PBEsol gives SbAlBP3 (Imm2) a volume of 19.6 Å³/atom. PET-MAD-S 1.6 (machine-learned potential) gives Ta3W2Mo3 (Imm2, no. 44) a volume of 16.6 Å³/atom. optB88-vdW predicts that 1T-PtS2 has a volume of 19.1 Å³/atom. Experiment gives it a volume of 18.26 Å³/atom (diffraction). MACE-MPA-0+D3(BJ) (machine-learned potential) gives 2H beta-GaSe (-1% strain applied along the [11-20] axis) a volume of 24.7 Å³/atom. In experiments on unstrained GaSe (P63/mmc), the volume is 24.13 Å³/atom (diffraction).